Q: What does B2GP-PLYP-D3(BJ)//ωB97X-D3(BJ) give for the gas-phase dissociative ionization e⁻ + SnCl3(OPh) → SnCl2(OPh) + Cl⁺ + 2 e⁻ (remark: not checked against measurements; spin-contaminated)?
A: The thermochemical threshold at 0 K is 16.26 eV.

Q: What does HSE06-D3(BJ)//r2SCAN+rVV10 give for the reaction Be (adatom) + In (top layer) → Be (top layer) + In (adatom) (an adatom's exchange into the top layer) on clean InN(11-20) (1.40 nm² cell) (remark: not checked against measurements; its electronic state is in doubt)?
A: The activation energy is 0.74 eV, the barrier for the back reaction out of an intermediate is 3.08 eV and the overall activation energy, largest rise from any state to a later one is 0.74 eV.

Task: estimate the DFT (r2SCAN) result for an O atom (bonded to 2 In and 1 Ga; 3.27 Å from the defect) at interstitial H (charge +1; as a hydroxyl; nearest metals Zn at 2.5 Å, Zn at 2.6 Å, Ga at 2.7 Å, In at 2.7 Å and In at 2.9 Å) in amorphous indium gallium zinc oxide with an atomic ratio of In:Ga:Zn = 2:2:1 (remark: not checked against measurements; a learned potential made the glass; without the cell's charged background, about 0.2 eV higher per unit of positive charge; with the core hole its sign may differ).
Answer: initial-state chemical shift of the O 1s binding energy from its mean in the defect-free film 0.00 eV and initial-state oxygen 1s core-electron binding energy minus that of the same atom without the defect 0.04 eV

Q: What does a collision-limit estimate on ωB97M(2)//PBE0-D3(BJ) give for the gas-phase reaction Te(SH)2 → Te(SH) + SH (remark: not checked against measurements)?
A: The log10 of the upper limit to the high-pressure-limit rate constant (s⁻¹) at 200 °C is -6.6, the log10 of the upper limit to the high-pressure-limit rate constant (s⁻¹) at 300 °C is -2.4 and the log10 of the upper limit to the high-pressure-limit rate constant (s⁻¹) at 400 °C is 0.5.

Q: What does r2SCAN+rVV10//rev-vdW-DF2 give for the reaction Al(CH3)F* → AlF* + CH3* on Al-terminated RuAl(100) (remark: the same calculation in rev-vdW-DF2 missed its lab check)?
A: The activation energy from the adsorbed reactant is 0.99 eV.

Q: What does HSE06 + Boltzmann transport with a constant relaxation time give for BaIr2Si2 in P21/c (r2SCAN structure, axes b < c < a) (remark: the same calculation in r2SCAN missed its lab check on Hall coefficients for a constant mean free path; so anisotropic that a polycrystal's value can lie far from the mean)?
A: The 295 K ordinary Hall coeff. (low field, avg. over directions, − for electrons, + for holes) is 2.72 ×10⁻¹⁰ m³/C.

Task: estimate the rev-vdW-DF2 result for CHCHCHC* → CCHCHC* + H* on the Si-terminated C54-TiSi$_2$(111) surface (remark: not checked against measurements; the surface itself rearranges).
Answer: reaction energy for separately adsorbed reactants and products 0.30 eV

Task: estimate the HSE06 on r2SCAN geometries result for an In atom (bonded to 5 O; 3.46 Å from the defect) at interstitial H (charge +1; as a hydroxyl; nearest metals Zn at 2.4 Å, Zn at 2.5 Å, In at 2.8 Å, Ga at 3.0 Å and In at 3.1 Å) in amorphous In-Ga-Zn oxide (In:Ga:Zn = 2:1:2) (remark: such values missed their lab check, which had only other elements; a learned potential made the glass).
Answer: QCC C_Q for In-115 168 MHz

Task: estimate the scalar-relativistic r2SCAN result for a neutral He atom interacting with a neutral Re atom in vacuum (lowest electronic state identified).
Answer: energy of the HOMO with the atoms 0.8 Å apart -5.69 eV, energy of the HOMO with the atoms 0.9 Å apart -5.51 eV, energy of the HOMO with the atoms 1 Å apart -4.01 eV, energy of the HOMO with the atoms 1.1 Å apart -3.86 eV, energy of the HOMO with the atoms 1.2 Å apart -4.63 eV and energy of the HOMO with the atoms 1.3 Å apart -4.55 eV

Task: estimate the PBEsol ΔSCF on r2SCAN+rVV10 geometries result for a Cl atom (in ClMoO2; bonded to Mo) of the adsorbed product of the step O-H* + MoO2Cl2 → O-MoO2Cl* + HCl on OH-terminated m-ZrO$_2$($\bar{1}$11) (4.5 bridging OH nm⁻²) (areal coverage of 0.75 per square nanometer) (remark: not checked against measurements; the product may have lower forms).
Answer: Cl 2p3/2 core-level shift with respect to Mo-bound Cl in gaseous MoO$_2$Cl$_2$ -2.65 eV

Q: What does PBEsol ΔSCF on r2SCAN+rVV10 geometries give for a surface O atom (bonded to H and 2 Al, and to Ga of the adsorbate; donating 2 H bonds to O; 0.1 Å above the adsorbate-free surface's top heavy atom) beside intact adsorbed GaMe3 on hydroxylated α-Al$_2$O$_3$(0001) (15.3 bridging OH/nm²) (areal coverage of 0.73 per square nanometer) (remark: its lab check passed, but had no case like this)?
A: The O 1s core-level binding energy (CLBE, from the surface's pre-adsorption vacuum level, aligned to one measured peak) is 536.02 eV and the E$_B$(O 1s) − E$_B$(substrate O 1s) is 1.68 eV.

Q: What does rev-vdW-DF2 give for an Al(C$_2$H$_5$)$_2$Cl adsorbate on γ-phase TiAl(110) with Al termination (remark: some starts fell apart, so it may be short-lived)?
A: The change in zero-point energy upon adsorption is 0 eV, the q$_{Bader}$(ads) is -1.09 e, the ΔWF on adsorption, 1.37 nm² per adsorbate is 0.06 eV and the highest harmonic wavenumber of the adsorbate is 2997 1/cm.

Q: What does r2SCAN+rVV10 give for isolated Y atom on a suspended pristine 1T-TiS$_2$ monolayer (adatom at its binding site) (remark: this method missed its lab check)?
A: The out-of-plane distance from the centre plane of the sheet is 2.78 Å.

Q: What does ωB97M-V//ωB97X-D3(BJ) give for the dissociation of WO$_2$Cl$_2$⁻ into WO$_2$Cl and Cl⁻ in the gas phase (remark: not checked against measurements)?
A: The energy of dissociation at 0 K is 3.27 eV.

Q: What does r2SCAN+rVV10 give for a shorted capacitor of polar (Pca21) Hf0.5Zr0.5O2 (001) between Ti-ended TiC(111) electrodes (8 cation planes thick, ordered alloy, rock-salt TiC strained to fit the film, abrupt single-domain model, polarization counted from cubic fluorite, planes counted from the interface that the polarization points away from) (remark: not checked against measurements; the film became distorted at an interface)?
A: The mean cation Bader charge q$_{Bader}$ in cation plane 7 is 2.53 e and the mean cation Bader charge q$_{Bader}$ in cation plane 8 is 1.95 e.

Task: estimate the hybrid DFT (HSE06) result for V_O + 2 F near the amorphous SiO$_2$/amorphous InGaZnO$_4$ interface, model 2 (distance from interface 1 into the amorphous InGaZnO$_4$: 2.3 Å) (remark: one site in one model; shallow levels aren't counted).
Answer: stable charge state q for any E$_F$ in the a-InGaZnO$_4$ gap 0.00 e

Q: What does hybrid DFT (HSE06) give for LaZnSn in P63/mmc (r2SCAN structure)?
A: The G/A (ballistic) across (0001) is 0.0706 ×10¹⁵ S/m², the G/A (ballistic) across (10$\bar{1}$0) is 0.105 ×10¹⁵ S/m², the G/A (ballistic) across (11$\bar{2}$0) is 0.106 ×10¹⁵ S/m² and the G/A (ballistic) across (10$\bar{1}$1) is 0.106 ×10¹⁵ S/m².

Q: What does r2SCAN on r2SCAN+rVV10 geometries give for a C atom (bonded to 3 H and C; one of 2 alike) of gaseous diethylzinc (ZnEt2) (isolated molecule)?
A: The net Bader charge of the carbon atom in the ground state is 0.06 e and the Q$_{Bader}$ of C (final state, incl. core-hole charge) is -1.09 e.

Task: estimate the RPBE result for L12 YPd$_3$ in Pm$\bar{3}$m.
Answer: cell parameter a 4.169 Å
As measured, YPd3 (Pm-3m) has a = 4.073 Å (diffraction).

Task: estimate the transition-state theory on ωB97M-V//PBE0-D3(BJ) result for the gas-phase reaction SiEt4 → SiHEt3 + C2H4 (remark: not checked against measurements).
Answer: log10 of the high-pressure-limit rate constant in s⁻¹ at 200 °C -26.5, log10 of the high-pressure-limit rate constant in s⁻¹ at 300 °C -19.4 and log10 of the high-pressure-limit rate constant in s⁻¹ at 400 °C -14.4

Q: What does DFT (r2SCAN) give for a Zn atom (bonded to 4 O; to 5 O without the defect; 2.36 Å from the defect) at an O vacancy holding one H (charge -1; as H on metal; the missing O was bonded to 1 In and 3 Zn; nearest metals In at 1.6 Å, In at 1.8 Å, Zn at 2.0 Å, Zn at 3.6 Å and In at 3.9 Å) in a-InGaZnO$_4$ obtained at a quenching rate of 270 K ps⁻¹ (remark: such values missed their lab check; a learned potential made the glass; metals trap two of the electrons, and in HSE06 such forms are almost never as stable as charge +1; includes a lasting rearrangement of the glass)?
A: The ⁶⁷Zn C_Q is 25.2 MHz and the η$_Q$ is 0.66.

Task: estimate the ωB97M-V//ωB97X-D3(BJ) result for the formation of IrH(SiH$_3$)(acac)(cod) from Ir(acac)(cod) and SiH$_4$ by gas-phase oxidative addition (acac: acetylacetonate, cod: 1,5-cyclooctadiene) (remark: this method missed its lab check on activation energies).
Answer: activation enthalpy ΔH‡ at 298 K for the singlet pathway from isolated reactants 23.4 kJ mol⁻¹

Task: estimate the PBEsol + Boltzmann transport with a constant mean free path result for C14 Laves phase CsNa$_2$ in P6$_3$/mmc (cell and coordinates from the r²SCAN meta-GGA) (remark: not checked against measurements).
Answer: [ρ(B) − ρ(0)]/ρ(0) (orbital, B ⊥ J, mean of three axes, Bλ = 100 T nm) 3.2 %, [ρ(B) − ρ(0)]/ρ(0) (orbital, B ⊥ J, mean of three axes, Bλ = 1000 T nm) 75 %, longitudinal Lorentz-force magnetoresistance Δρ/ρ$_0$ (three-axis mean, B × mean free path = 100 T nm) 0.99 % and longitudinal Lorentz-force magnetoresistance Δρ/ρ$_0$ (three-axis mean, B × mean free path = 1000 T nm) 12 %

Task: estimate the r2SCAN+rVV10 on rescaled r2SCAN geometries result for a H interstitial defect in Ta$_2$C in P$\bar{3}$m1 (in equilibrium with H$_2$ at 1 bar, compound phases excluded) (remark: not checked against measurements).
Answer: log₁₀ c$_{eq}$ (dissolved H atoms per host atom, T = 400 °C) -2.1 and log₁₀ c$_{eq}$ (dissolved H atoms per host atom, T = 800 °C) -2.6

Task: estimate the RPBE//rev-vdW-DF2 result for H* + Nb(CH$_3$O)$_2$* → CH$_3$OH* + Nb(CH$_3$O)* on Si-terminated NbSi$_2$(10$\bar{1}$2) (remark: a lower path, on which other bonds change too, may exist; only an estimate, as no saddle converged).
Answer: reaction barrier referenced to the separately adsorbed reactants 1.92 eV

Q: What does r2SCAN+rVV10 give for the etch step (*O)2SiF2 + CHF3(g) → (*O)SiF3 + *OCHF2 (CHF3 breaking the Si-O back bond) on amorphous SiO$_2$ slab carrying 4.1 F atoms per nm² of surface (at the Si atom initially bonded to two F (1.56, 1.58 Å) and two O (1.60, 1.61 Å), 1.61 Å bond cleaved, 1.45 nm² surface cell) (remark: one patch of a glass that a learned potential made; one site of one small amorphous model; the surface is metastable, as it has a lower form; charges from the smooth valence density)?
A: The sum of the Bader charges of the atoms from the gas phase at the TS is 0.00 e and the summed Bader partial charge of the atoms supplied by the gas (after reaction, before product desorption) is -0.25 e.

Q: What does hybrid DFT (HSE06) give for the Ge_2Si≡Ge• defect near the interface of SiO$_2$ on unstrained Si$_{0.25}$Ge$_{0.75}$(001) (0.5 angstroms inside the Si$_{0.25}$Ge$_{0.75}$ from interface 2) (remark: one site in one model; this method failed its lab check on Si and SiC)?
A: The effective U for charge state 0 is 0.74 eV.

Task: estimate the ωB97M-V/SMD//B3LYP-D4 result for Si-O cleavage by aqueous HF/HCl in a SiF$_3$-OSiH$_3$ cluster representing SiO$_2$ (3 extra explicit H2O, [preassociated etchant] = 1 M, associative mechanism) (remark: this method missed its lab check).
Answer: contribution of the gas-phase electronic energy to Δ‡G at T = 25 °C -4.3 kJ mol⁻¹, continuum solvation term of the activation Gibbs energy ΔG‡ at 25 °C -28.4 kJ mol⁻¹, ZPE part of the Gibbs barrier (25 °C) 16.3 kJ mol⁻¹, thermal enthalpy term in the activation free energy at 25 °C -1.4 kJ mol⁻¹ and contribution of the entropy of activation to ΔG‡ at 25 °C (−TΔS‡) 57.7 kJ mol⁻¹

Q: What does HSE06-D3(BJ)//r2SCAN+rVV10 give for the reaction Si-H* + Hf(NEtMe)4 → Si-NEtMe* + HfH(NEtMe)3 (Hf(NEtMe)4 = tetrakis(ethylmethylamido)hafnium) on Si(100)-2×1:H, with a single H on every dimer atom (supercell area of 1.18 nm²) (remark: not checked against measurements)?
A: The reaction energy with the products still adsorbed, referenced to the separated reactants is -0.70 eV, the overall reaction energy, separated reactants to separated products is 0.31 eV and the energy of desorption of the volatile product is 1.01 eV.

Q: What does CCSD(T)//ωB97X-D3(BJ) give for the gas-phase dissociative electron attachment e⁻ + HfEtCl2 → HfCl2 + C2H5⁻ (remark: not checked against measurements; spin-contaminated)?
A: The thermochemical threshold at 0 K is 3.05 eV.

Task: estimate the ωB97M-V/SMD//B3LYP-D4 result for the first TS on the In–O cleavage pathway for attack of HF together with H$_3$O⁺ on the In$_2$O$_3$ model cluster In(OH)$_2$(H$_2$O)-OIn(OH)$_2$(H$_2$O) in water (3 further explicit waters, etchant at 1 mol/L, its parts already together, a path on which the metal first binds the new group; at this point: In-F forms).
Answer: Wiberg index of the scissile In–O bond to the leaving group 0.44, central In atomic charge (IAO) 1.66 e, partial charge on the leaving oxygen from intrinsic atomic orbital analysis -0.89 e and Wiberg index for the partially formed In-F bond 0.10

Q: What does r2SCAN+rVV10//rev-vdW-DF2 give for the reaction Ir(MeCp)(chd)* → Ir(cyclo[CH2CHCHCHCHCH])(MeCp)* + H* on Ir(111) precovered with 1.2 (MeCp) per nm² (1.61 nm² cell, chd: 1,3-cyclohexadiene) (remark: the same calculation in rev-vdW-DF2 missed its lab check on clean surfaces' barriers; it binds differently on the clean surface)?
A: The transition-state destabilisation relative to the clean surface, both energies referenced to the gas (positive = less stable) is 0.25 eV.